Calculated properties

In the lab, Ti2O3 (R-3c) shows a formation enthalpy of -1520 kJ/mol (298 K). Calculations on Ti2O3 (#122) with r2SCAN+U yield a formation energy per atom of -2.94 eV/atom.

With DFT-r2SCAN, we obtain for K5Ga2O5(NO3) (#190) a ρ_calc of 3.06 g/cm^3, a formation energy ΔE_cp relative to the most competing phases of 42 meV per atom and an atomization energy per atom of 3.92 eV/atom.

In the lab, InSe (γ) shows a band gap of 1.25 eV (direct, bulk). With r2SCAN+rVV10, we obtain for InSe (#88) a calculated bandgap energy of 0.26 eV.

Experimentally, Mg0.25Zn0.75S (alloy, P63mc) has a band gap of 3.95 eV (film, 300 K, optical transmission). Calculations on ordered Mg0.25Zn0.75S (#26) with DFT-HSE06 yield a calculated direct band gap of 3.34 eV.

Calculations on LiCrTc2O6 (#146) with r2SCAN+U yield a calculated direct band gap of 1.77 eV.

Calculations on Na2W4O13 (P21) with DFT-r2SCAN yield a volume of 13.6 Å³ per atom.

Calculations on C20H2O10N20Se18 (P-1) with HSE06+D3 yield a volume of 16.1 Å³ per atom.

Calculations on Cu2CoScO5 (#33) with r2SCAN+U yield a total magnetic moment per atom of 0.00 μB/atom.

Calculations on Li4Mn3V(PO4)4 (#6) with r2SCAN+U (remark: the magnetic order is undecided) yield a maximum on-site magnetic moment of 4.24 μ_B, a saturation magnetization of 0.08 T and an energy gain of the FM state over the most stable alternative spin configuration of -12 meV per magnetic atom.

With r2SCAN+U, we obtain for SrLaCrTcO6 (#4) a volume of 12.1 Å³ per atom.

With DFT-r2SCAN, we obtain for CoNi6Ga (P4/mmm) a total magnetic moment per atom of 0.69 μB/atom.

Calculations on MgB2C4 (0 0 1) (#15) with DFT-r2SCAN (remark: may be polar) yield a surface energy γ of 1.36 J/m^2.

With DFT-r2SCAN, we obtain for CaNiSnN2 (#160) a maximum on-site magnetic moment of 1.12 μ_B, a saturation magnetization of 0.00 T and an energy gain of the FM state over the most stable alternative spin configuration of -75 meV per magnetic atom.

With DFT-r2SCAN, we obtain for BaCu3Ga5 (#44) a ρ_calc of 6.94 g/cm^3, an atomization energy per atom of 3.27 eV/atom and an electronic DOS g(E_F) of 0.288 per eV per atom.

Calculations on Cu2CTe3 (#1) with r2SCAN+rVV10 yield a ρ_calc of 6.47 g/cm^3, a formation energy ΔE_cp relative to the most competing phases of 35 meV per atom, an atomization energy per atom of 3.93 eV/atom and an electronic DOS g(E_F) of 0.25 per eV per atom.

Calculations on PdIn2Se4 (#74) with r2SCAN+rVV10 yield a calculated bandgap energy of 0.00 eV.

With DFT-r2SCAN, we obtain for LiTcN2 (R3m) a bulk elastic modulus of 190 GPa.

With r2SCAN+rVV10, we obtain for Mg2Ti(CN2)N2 (#12) a volume of 10.4 Å³ per atom.

Calculations on Cs3Sb2I9 (#164) with HSEsol yield a total magnetic moment per atom of 0.00 μB/atom.

With r2SCAN+U+rVV10, we obtain for CrMoF7 (C2/c) a maximum on-site magnetic moment of 2.38 μ_B, a saturation magnetization of 0.00 T and an energy gain of the FM state over the most stable alternative spin configuration of -9 meV per magnetic atom.

Calculations on Ca2ZrS4 (#65) with DFT-HSE06 yield a calculated bandgap energy of 2.43 eV.

With DFT-HSE06, we obtain for MgReN3 (#15) a calculated direct band gap of 1.78 eV.

Calculations on ZnCoSe2 (#115) with r2SCAN+rVV10 yield a calculated bandgap energy of 1.02 eV.

Calculations on CuSiF6 (#2) with r2SCAN+U (remark: the magnetic order is undecided) yield a maximum on-site magnetic moment of 0.85 μ_B, a saturation magnetization of 0.13 T and an energy gain of the FM state over the most stable alternative spin configuration of 0.0 meV per magnetic atom.

With r2SCAN+rVV10, we obtain for SnGe2O5 (#2) a volume of 12.2 Å³ per atom.

With r2SCAN+U, we obtain for Fe3TiO6 (Cm) a formation energy per atom of -2.05 eV/atom.

With DFT-r2SCAN, we obtain for Li5Fe4Co2As6 (#35) a total magnetic moment per atom of 0.00 μB/atom.

Calculations on PtInSi2 (#11) with DFT-r2SCAN yield a volume of 19.0 Å³ per atom.

Calculations on Sr2CaSi2O7 (#113) with DFT-HSE06 yield a calculated bandgap energy of 5.78 eV.

Calculations on Ba2GaSe3 (#11) with DFT-r2SCAN yield a volume of 36.0 Å³ per atom.

With DFT-HSE06, we obtain for LiMn3AlO8 (#166) a calculated direct band gap of 3.86 eV, a ρ_calc of 4.21 g/cm^3 and a formation energy ΔE_cp relative to the most competing phases of 54 meV per atom.

Calculations on BiSbCl8 (#2) with rev-vdW-DF2 yield a formation energy per atom of -0.91 eV/atom.